How well do first-principles methods describe Al2Si2O5(OH)4 (P1)?

Transverse speed of sound. Measurements give 2.84 km/s (kaolinite). Calculations give 3.29 km/s with r²SCAN+rVV10.

Shear modulus. Experiment gives 19.7 GPa (kaolinite). Calculations give 29 GPa with r²SCAN+D4 and 28.7 GPa with r²SCAN+rVV10.

Static dielectric constant. Measurements give 11.18 (kaolinite, natural mineral), 5.1 (powder, immersion method) and 9.1 (kaolinite, at 50 Hz). Calculations give 5.7 with r²SCAN+rVV10 and 5.72 with r²SCAN and r²SCAN+rVV10.